{"formula": "indium gallium zinc oxide", "sg": "R3m", "case": "vacancy on the O sublattice, ordered configuration, O site with Ga_3Zn_1 coordination, +2 charge state", "xc": "HSE06", "remark": "its small supercell probably lowers the symmetry; a lower structure may have been missed; this charge state may not be the stable one", "distance from the vacancy site to its 3 nearest Ga neighbors [Å]": 2.16, "distance from the vacancy to the nearest O atom [Å]": 2.55, "radial distance r from the vacancy to the 2nd to 4th nearest of its neighbouring O atoms [Å]": 2.57, "distance from the vacancy site to the 5th closest O atom [Å]": 2.58, "distance from the vacancy to the nearest Zn atom [Å]": 2.59, "distance from the vacancy site to the 6th closest O atom [Å]": 2.61}
{"formula": "h-BN-like AlN with 16.7% Sb substitution on the cation sublattice, layers constrained to be planar", "case": "fully relaxed Al40Sb8N48 supercell, one special quasi-random structure", "xc": "LDA", "remark": "the same calculation in HSE06 missed its lab check", "theoretical bandgap (counting any defect levels) [eV]": 0.8}
{"formula": "Mg-substituted wurtzite ZnO (25% of all cation sites) with substitution limited to every second c-plane cation layer", "case": "mechanically free, Zn36Mg12O48 cell, lowest of the unconstrained pathways found for reversing the polarization of 48 formula units", "xc": "PBEsol", "remark": "not checked against measurements", "polarization reversal barrier [meV per formula unit]": 54.4}
{"formula": "Bi solute at the CSL-matched Cu(111)‖Ru(0001) interface", "case": "1 solute per 0.72 nm², 13:12 surface unit cell match, twist angle 16.1°, Ru strain -2.7% and -2.7%", "xc": "r²SCAN", "remark": "not checked against measurements; an idealized interface, with no sites tried inside the Ru; the conductor would break within itself first", "ΔE_seg at the Ru fracture surface, referenced to the substitutional solute in bulk Cu (< 0 favors segregation) [eV]": -3.37}
{"formula": "NF3 adsorbed on Si0.5Ge0.5(100)-(2×1), with one H on each dimer atom", "case": "coverage 0.82 per nm², intact", "xc": "r²SCAN+rVV10", "remark": "not checked against measurements; one random arrangement of the alloy; at best metastable, as a reacted form is lower in r2SCAN+rVV10", "adsorption energy E_ads (negative = exothermic) [eV]": -0.18}
{"formula": "baddeleyite (zirconia)", "case": "Os at the Zr position, most stable configuration of each charge state", "xc": "r²SCAN", "remark": "not checked against measurements", "transition level ε(−1/0) measured from the VBM [eV]": 2.88, "shift per unit pressure of the (0/-1) defect level measured from the valence band edge, ET − EV [meV/GPa]": 12, "d[EC − ε(0/-1)]/dP [meV/GPa]": -11}
{"formula": "pristine Cu(111)", "case": "ordered monolayer of the alkyne C6H10 (R-C≡CH → RCC* + ½ H2, R = butyl), molecules packed at 5.21 per nm², 2 to a cell", "xc": "rev-vdW-DF2", "remark": "this kind of calculation missed its lab check", "film thickness from the topmost atom of the uncoated substrate to the topmost atom of the monolayer, ignoring hydrogen [Å]": 6.7}
{"formula": "iridium", "sg": "Fm-3m", "case": "Br interstitial defect, Br at its preferred site, with 4 Ir in its coordination shell", "xc": "r²SCAN", "nearest Br–Ir separation [Å]": 2.16, "d(Br–nearest ideal Ir site) [Å]": 1.67}
{"formula": "tetragonal (P42/nmc) Hf0.5Zr0.5O2:Ba with Ba at a cation-site fraction of 3.12% and compensating V_O at an O-site fraction of 1.56%", "case": "film constrained in plane to the (111) net of the polar phase, biaxially strained by +1%, own lowest-energy orientation, alloy modeled by one Zr16Hf15BaO63 SQS", "xc": "r²SCAN+rVV10", "remark": "the tetragonal cell is distorted, and is tetragonal only on average", "effective number of nearest neighbors of Ba": 8.1, "average bond length lav of Ba [Å]": 2.633, "effective number of nearest neighbors of Hf": 6.6, "average bond length lav of Hf [Å]": 2.135, "effective number of nearest neighbors of Zr": 6.7, "average bond length lav of Zr [Å]": 2.160}
{"formula": "silicon", "sg": "Fd-3m", "case": "compression ∥ [110], all other σij = 0", "xc": "r²SCAN", "ε_trans (⊥ load, ⊥ [001]) at ε_axial = −12% [%]": 1.5, "ε_trans (⊥ load, ⊥ [001]) at ε_axial = −14% [%]": 2.2, "ε_trans (⊥ load, ⊥ [001]) at ε_axial = −15% [%]": 2.9, "ε_trans (⊥ load, ⊥ [001]) at ε_axial = −16% [%]": 3.6}
{"formula": "Mo(NH2)I4* → Mo(NH)I4* + H* on the Mo/N-terminated β-Mo2N(001) surface", "xc": "RPBE//rev-vdW-DF2", "remark": "this method puts whole depositions too far uphill; a pose with a barely broken bond is lower; close to its periodic image, so may depend on the cell's size", "energy of reaction with all species adsorbed separately [eV]": 0.23}
{"formula": "clean (100)-oriented TiN surface", "case": "reaction Ru(dmbd)(CO)3 → Ru(CO)3* + dmbd* (Ru(dmbd)(CO)3 = tricarbonyl(2,3-dimethylbutadiene)ruthenium) at a full inhibitor layer of butanal (bound by butanal → C4H7O* + ½ H2; 5.6 per nm²), 1.78 nm² supercell, gas pressure 10 Pa", "xc": "transition-state theory on r²SCAN+rVV10", "remark": "not checked against measurements; from a constrained structure, not a true saddle; the inhibitors move aside, over an unknown barrier; with estimated vibrations", "log10 A (s⁻¹), reaction from the adsorbed state, 250 °C": 11.1, "log10 of the rate constant from the adsorbed state in s⁻¹ at 250 °C": -41.4}
{"formula": "pristine Rh(111)", "case": "surface Rh atom (bonded to 9 Rh, and to Cl of the adsorbate; level with the adsorbate-free surface's top heavy atom; one of 6 alike) beside intact adsorbed TiCl4, adsorbed at a surface density of 1.01 × 10¹⁴ per cm²", "xc": "r²SCAN ΔSCF on r²SCAN+rVV10 geometries", "remark": "its lab check passed, but had no case like this", "BE(Rh 3d5/2) relative to the Fermi edge with single-line experimental calibration [eV]": 306.81, "ΔEB(Rh 3d5/2) relative to the substrate line [eV]": -0.41, "initial-state contribution to the substrate-referenced rhodium 3d5/2 binding-energy shift [eV]": -0.47, "final-state contribution to the Rh 3d5/2 core-level shift relative to the substrate peak [eV]": 0.06}
{"formula": "SiH2OH on Ru(10-15)", "xc": "rev-vdW-DF2", "remark": "a bond is so stretched that an adsorbate may be little more than its pieces; some starts fell apart, so it may be short-lived", "shortest interfacial Si–Ru bond, adsorbate Si to surface Ru [Å]": 2.34, "shortest interfacial H–Ru bond, adsorbate H to surface Ru [Å]": 1.67, "O–H bond length in the adsorbate [Å]": 0.97, "O–Si bond length in the adsorbate [Å]": 1.65, "Si–H bond length in the adsorbate [Å]": 1.81}
{"formula": "the gas-phase ligand exchange SiBr4 + AlH3 → SiHBr3 + AlH2Br", "xc": "ωB97X-D3(BJ)", "entropy change at 298 K and 1 bar from the separated reactants to the singlet activated complex of step 1 of 2 [J/(mol K)]": -141.1, "zero-point vibrational energy (ZPVE) of the transition state relative to the separated reactants for singlet step 1 of 2 [kJ/mol]": 8.6}
{"formula": "NiCuSb2", "sg": "P-3m1", "experiment": "a = 4.057, c = 5.134 Å (300 K, synchrotron powder XRD)", "xc": "RPBE", "lattice parameter a [Å]": 4.1433, "unit-cell parameter c [Å]": 5.2064}